Computed values

formula	space group	case	experiment	theory	remark	result
Hf3Ta2Si3	P6_3/mcm	(11-22) slab	-	r²SCAN	-	E_vac − EF 3.94 eV
K4Ta3NbO12	Amm2	-	-	r²SCAN	-	net magnetic moment μ 0.00 Bohr magnetons per atom
Ni7Ga2O10	P-1	-	-	r²SCAN+U	-	shear modulus G 101 GPa; E-modulus 257 GPa
Ba11Au12Bi12	P6_322	-	-	r²SCAN	-	net magnetic moment μ 0.00 Bohr magnetons per atom
GdYGa18B4N24	P1	-	-	r²SCAN	-	shear modulus G 104 GPa; E-modulus 266 GPa
Ruddlesden-Popper distrontium titanate	I4/mmm	-	-	r²SCAN	-	shear modulus G 82 GPa; E-modulus 207 GPa
TiNb3Se2	C2/m	-	-	r²SCAN	-	theoretical density 7.23 g/cc; E_compound − E_competing phases -6 meV/atom; cohesive energy per atom 5.59 eV per atom; Fermi-level density of states 0.59 per eV per atom
TiPd8	I4/mmm	-	-	r²SCAN	+1.82 eV on another face	r2SCAN adsorption energy of O relative to that of CO 2.64 eV
BaSrSiO4	Pnma	(001) surface	-	r²SCAN	-	surface energy 0.79 J/m^2
Ba4Mn4MoO3(PO4)(P2O7)3	P1	-	-	r²SCAN+U	-	theoretical density 4.37 g/cc; E_compound − E_competing phases 60 meV/atom
BiCuO2	P2_1/m	-	-	HSE06	-	mean atomic volume 16.9 Å³ per atom
K2MgPd3S2	P-3m1	-	-	r²SCAN	-	shear modulus G 15 GPa; E-modulus 39 GPa
PtGaAl	F-43m	-	-	r²SCAN	-	bulk modulus B 142 GPa
scandium sesquiselenide (Sc2Se3)	Ia-3	neutral selenium vacancy defect, Se-rich limit	-	r²SCAN+rVV10	-	defect formation enthalpy ΔHf 4.08 eV
Sb2F3	R3	-	-	r²SCAN+rVV10	-	net magnetic moment μ 0.00 Bohr magnetons per atom
Ta16S31	R3m	-	-	r²SCAN	-	net magnetic moment μ 0.00 Bohr magnetons per atom
Y2MgGeO6	P21/c	-	-	HSE06	-	static dielectric constant ε0 16.4
BaAuC4	P6/mmm	-	-	r²SCAN+rVV10	-	net magnetic moment μ 0.00 Bohr magnetons per atom
Pb3NdAlTi3O12	R3c	-	-	r²SCAN	-	formation energy -2.76 eV per atom
Ba3In2O6	I4/mmm	-	band gap = 2.8 eV (tetragonal, powder)	HSE06	-	computed direct gap Eg^dir 2.89 eV; computed Eg (with SOC) 2.14 eV; theoretical density 6.44 g/cc; E_compound − E_competing phases -7 meV/atom
Sc2AuGa	Fm-3m	-	-	r²SCAN	-	bulk modulus B 100 GPa
Cu3VTe3Se	R3m	-	-	r²SCAN	-	theoretical density 5.90 g/cc; E_compound − E_competing phases 2 meV/atom; cohesive energy per atom 3.58 eV per atom
SrBiMgSbO6	R3	interstitial H	-	the study of a defect in DD-RSH-CAM (with r²SCAN+rVV10's lattice and size correction)	-	DD-RSH-CAM defect formation energy of the +1 hydrogen interstitial at the valence band edge (relative to gaseous H2) -2.21 eV
CrTaMo2O10	P4/n	-	-	r²SCAN+U	-	net magnetic moment μ 0.00 Bohr magnetons per atom
Th3Cu3Be2Si	P-62m	-	-	r²SCAN	-	net magnetic moment μ 0.14 Bohr magnetons per atom
Mo2CoGa3	P4132	-	-	r²SCAN	-	shear modulus G 105 GPa; E-modulus 268 GPa
Ni2Ga2Sb	P3m1	-	-	r²SCAN	-	mean atomic volume 15.4 Å³ per atom
Hf2RuPdAs2	I-42d	(105) slab	-	r²SCAN	-	surface energy 1.85 J/m^2
LiSi2N3	Cmc2_1	-	-	LDA	-	bulk modulus B 166 GPa
In2AlI5	C2/m	(310) slab	-	r²SCAN	perhaps lowered by a distortion	surface energy 0.05 J/m^2
Mg15CdO16	Im-3m	-	-	HSE06	-	computed Eg (with SOC) 5.67 eV; theoretical density 3.98 g/cc; E_compound − E_competing phases 26 meV/atom
CdMnSn2O7	Cmcm	-	-	r²SCAN	-	formation energy -1.78 eV per atom